Simulation summary

tetragonal ScRhPt2 (#123) was studied in PET-MAD-S 1.6 (machine-learned potential), where its volume equals 15.4 Å³ per atom.
PbAl2SnO6 (Amm2) was studied in OFR2, where its volume equals 11.3 Å³ per atom.
Within vdW-DF2, tetragonal LaYSbN2 (#107) is found to have a volume of 23.8 Å³ per atom.
trigonal Ga2Al4P3As3 (#156) was studied in PET-OMAD-S (machine-learned potential), where its volume equals 21.6 Å³ per atom.
Within spline MEAM (force field), ω-titanium (uniaxial [1-100] strain of -1.2%) is found to have a volume of 17.2 Å³ per atom. When unstrained Ti (P63/mmc) is measured, the volume is 17.66 Å³/atom (diffraction).
Within MS0, tetragonal Mg2YFe2 (#139) is found to have a volume of 19.6 Å³ per atom.
Within SOGGA, Hg3Ag (Cmmm) is found to have a volume of 20.6 Å³ per atom.
D1a WNi4 was studied in GGA-PBEsol, where its volume equals 11.3 Å³ per atom. In experiments on it, the volume is 11.67 Å³/atom (diffraction).